First-principles data

Task: estimate the HSE06@PBE result for Mg$_{3}$Cd$_{4}$SeTe$_{6}$ (space group Cm, #8).
Answer: calculated smallest direct gap 2.017 eV

Task: estimate the HSE03 result for CuAu-ordered CuInS$_{2}$ (space group P$\bar{4}$m2, #115) (-2% [100] uniaxial strain).
Answer: calculated smallest direct gap 0.961 eV
Experimentally, unstrained CuInS2 (chalcopyrite, I-42d) has a band gap of 1.5 eV (298 K).

Q: What does HSE06+SOC give for InAlPAs (space group Pmm2, #25) (lattice fixed to that of InGaPAs)?
A: The calculated smallest direct gap is 1.872 eV.

Q: What does mBJ give for Mg$_{3}$SnGe$_{2}$Si$_{2}$N$_{8}$ (space group P1, #1)?
A: The calculated smallest direct gap is 2.633 eV.

Task: estimate the r²SCAN+rVV10 result for InSc$_{3}$O$_{6}$ (space group Cm, #8).
Answer: calculated smallest direct gap 4.088 eV

Q: What does HSE06@PBE give for Ba$_{3}$SrTa$_{2}$O$_{9}$ (space group P$\bar{3}$m1, #164) (-4.5% biaxial strain parallel to (0001), zero out-of-plane strain)?
A: The calculated smallest direct gap is 5.192 eV.

Task: estimate the DFT (PBEsol) result for Ga$_{2}$AlN$_{3}$ (space group P3m1, #156).
Answer: calculated smallest direct gap 2.302 eV
Measurements on Ga2AlN3 (alloy, P63mc) find a band gap of 4.09 eV (film, photoluminescence peak).

Task: estimate the HSE06@PBE result for Hf$_{3}$Si$_{3}$N$_{8}$ (space group C2, #5) (under 5 GPa).
Answer: calculated smallest direct gap 3.030 eV

Task: estimate the hybrid DFT (HSE06) result for rock-salt PbTe.
Answer: calculated smallest direct gap 1.225 eV
In experiments on it, the smallest direct gap is 0.32 eV (rocksalt, 300 K, direct).

Task: estimate the DFT (PBEsol) result for double perovskite Rb$_{2}$AgSbCl$_{6}$ ((111)-plane biaxial strain: +1.2%).
Answer: calculated smallest direct gap 2.208 eV

Task: estimate the HSE06@PBE result for Cd$_{4}$SeTe$_{3}$ (space group P3m1, #156) ((0001)-plane biaxial strain: +2%).
Answer: calculated smallest direct gap 1.042 eV

Q: What does HSE06@PBE give for SnGeSSe (space group Pm, #6) ((001)-plane biaxial strain: -1.5%)?
A: The calculated smallest direct gap is 1.329 eV.

Task: estimate the WC result for Pb$_{2}$ZrTiO$_{6}$ (space group P4mm, #99).
Answer: calculated smallest direct gap 1.944 eV

Task: estimate the HSE06@PBE result for CdZnSnO$_{4}$ (space group Imma, #74) (-4.5% [100] uniaxial strain).
Answer: calculated smallest direct gap 2.086 eV

Q: What does HSE06@PBE give for HfSi$_{2}$O$_{6}$ (space group C222, #21) (+1.2% shear, axes [100] and [001])?
A: The calculated smallest direct gap is 6.961 eV.

Task: estimate the hybrid DFT (HSE06) result for Mo$_{3}$WSe$_{8}$ (space group Imm2, #44).
Answer: calculated smallest direct gap 1.753 eV

Task: estimate the DFT (PBE) result for MgZnGeO$_{4}$ (space group I2$_{1}$2$_{1}$2$_{1}$, #24) (+2.4% [010] uniaxial strain).
Answer: calculated smallest direct gap 2.564 eV

Q: What does optB86b-vdW give for Mg$_{3}$P$_{2}$ (space group Pn$\bar{3}$m, #224)?
A: The calculated smallest direct gap is 1.224 eV.
Measurements on Mg3P2 (Ia-3) find a band gap of 1.6 eV (approximate value).

Task: estimate the B3LYP result for SrTiO$_{3}$ (space group Amm2, #38) (+3% [001] uniaxial strain).
Answer: calculated smallest direct gap 4.694 eV
As measured, unstrained SrTiO3 (cubic perovskite) has a smallest direct gap of 3.75 eV (Γ-Γ).

Q: What does PBE+D3(BJ) give for WMoSe3Te (space group P3m1) (-2.4% biaxial strain in the (0001) plane)?
A: The calculated smallest direct gap is 1.084 eV.

Q: What does PBE+D3(BJ) give for ZnGaAlO$_{4}$ (space group Imma, #74) ((001)-plane biaxial strain: +1.2%)?
A: The calculated smallest direct gap is 3.216 eV.

Task: estimate the DFT (PBE) result for β-quartz SiO$_{2}$ (+0.5% [0001] uniaxial strain).
Answer: calculated smallest direct gap 5.703 eV
In experiments on unstrained SiO2 (P42/mnm), the optical gap is 8.75 eV (single crystal, 290 K, optical absorption threshold).

Q: What does PBE0 give for ScGe$_{2}$SbTe$_{5}$ (space group P3m1, #156) (-0.5% [11$\bar{2}$0] uniaxial strain)?
A: The calculated smallest direct gap is 1.255 eV.

Task: estimate the DFT (LDA) result for In$_{2}$Al$_{3}$BN$_{6}$ (space group Cm, #8).
Answer: calculated smallest direct gap 1.664 eV

Task: estimate the HSE06@PBE result for a nanosheet of Bi$_{2}$Te$_{3}$.
Answer: calculated smallest direct gap 1.671 eV

Task: estimate the HSE03 result for Bi$_{2}$Sb$_{2}$Se$_{3}$Te$_{3}$ (space group Cm, #8) (under 4.5 GPa).
Answer: calculated smallest direct gap 0.256 eV

Task: estimate the PBE+D3(BJ) result for SeS$_{2}$ (space group C2, #5) (under 1 GPa).
Answer: calculated smallest direct gap 1.412 eV

Task: estimate the PBE+D3 result for Ga$_{4}$SeS$_{3}$ (space group P3m1, #156) ((0001)-plane biaxial strain: -0.8%).
Answer: calculated smallest direct gap 1.516 eV

Q: What does hybrid DFT (HSE06) give for a nanosheet of Sb$_{6}$SSe$_{2}$Te$_{6}$?
A: The calculated smallest direct gap is 1.196 eV.

Task: estimate the DFT (PBE) result for TiO$_{2}$ (space group P3$_{1}$21, #152) ((0001)-plane biaxial strain: +2%).
Answer: calculated smallest direct gap 3.490 eV
Experiment gives unstrained TiO2 (anatase, I41/amd) a smallest direct gap of 3.5 eV.

Task: estimate the optB88-vdW result for PbTiO2S (space group P4/mmm).
Answer: calculated smallest direct gap 0.270 eV

Task: estimate the TASK result for Na$_{3}$BrI$_{2}$ (space group P$\bar{3}$m1, #164) ((0001)-plane biaxial strain: +2%).
Answer: calculated smallest direct gap 6.585 eV